1. tetragonal CaGeN2 [I-42d]: LDA calculated band gap 2.97 eV
2. orthorhombic CHf4N3 [Cmmm]: rev-vdW-DF2 density of states within about 0.4 eV of the Fermi level 0.253 states/eV per atom
3. SnSi3 [P-4m2]: optB88-vdW calculated widest gap near the Fermi level 0.244 eV, calculated gap between filled and empty levels 0.244 eV
4. trigonal Al6As5Sb [P31m]: PBEsol calculated smallest direct gap 1.304 eV
5. hexagonal CGe2Pb [P-6m2], (11-20) face, 3.9 Å thick film: PBE surface energy 0.70 J/m2
6. rock-salt BaS, (110) face, 17.8 Å thick film: PBE (remark: doubtful: it includes the strain energy of another functional's geometry) surface energy 0.68 J/m2
7. monoclinic ordered Hf0.8Ti0.2S2 [C2/m], two-dimensional crystal, layer number N = 1: PBE+D3(BJ) energy of formation -1.53 eV/atom
8. trigonal ordered Sn0.5Ge0.25Si0.25 [P3m1], B(Si) center (next to 1 Ge and 3 Sn), 1-in-8 replacement: LDA (remark: doubtful) substitution energy 0.77 eV
9. monoclinic Na3O4Sb [P2/c]: PBE energy of formation -1.67 eV/atom; vs observed: Na3O4Sb (phase not stated): formation enthalpy = -352 kcal/mol (298 K)
10. AlB2Mn2 MAB phase: TPSS density of states within about 0.4 eV of the Fermi level 0.499 states/eV per atom, spin polarisation near the Fermi level 32.59 %, largest spin moment on one atom 0.460 μB; vs observed: ordered moment = 0.71 μB (for Mn, 1.6 K, neutron powder diffraction)
11. rhombohedral Al3Cu2 [R-3m]: r²SCAN density of states within about 0.2 eV of the Fermi level 0.299 states/eV per atom
12. orthorhombic BaH2Se2Ti [Pmm2], P(Se) center (6-fold site), 1-in-8 replacement: PBE largest spin moment on one atom 0.266 μB
13. MgPbO2 [P4mm], sheet, 1 layer: PBE0@PBE (remark: doubtful) ionization energy 5.37 eV
14. chalcopyrite BeP2Sn, (110) face, 9.5 Å thick film: BLYP (remark: doubtful: it includes the strain energy of another functional's geometry) surface energy 0.70 J/m2
15. pyrite-type CdSe2 [Pa-3], neutral Se vacancy, 24-atom cell, Se-rich: PBEsol defect formation energy 0.83 eV
16. hexagonal Pt2Sn3 [P63/mmc]: r²SCAN density of states within about 0.4 eV of the Fermi level 0.268 states/eV per atom
17. monoclinic CNTi4 [C2/m], (100) face, 8.9 Å thick film: LDA work function 4.07 eV
18. rhombohedral BN, two-dimensional crystal, layer number N = 1: rev-vdW-DF2 ionization energy 5.98 eV
19. cubic CGe3Si4 [P-43m], Mg(Si) center, 1-in-16 replacement: GFN1-xTB (tight binding) density of states within about 0.4 eV of the Fermi level 0.298 states/eV per atom
20. CsRb3H4 [Pm-3m], K substituting for Cs, 1 in 4: LDA (remark: doubtful: it includes the strain energy of another functional's geometry) substitution energy -0.16 eV
21. SnPtSSe3 [P3m1], neutral Sn-on-S antisite, 24-atom cell: PBE density of states within about 0.4 eV of the Fermi level 0.277 states/eV per atom
22. Al2PAs [Pm]: PET-OMAD-S (machine-learned potential) volume 21.6 Å³/atom
23. K2Au2GeSe4 [Fddd]: HSE06@PBE calculated band gap 1.98 eV
24. lautite (AsCuS), (100) face, 5.6 Å thick film: PBEsol ionization energy 4.57 eV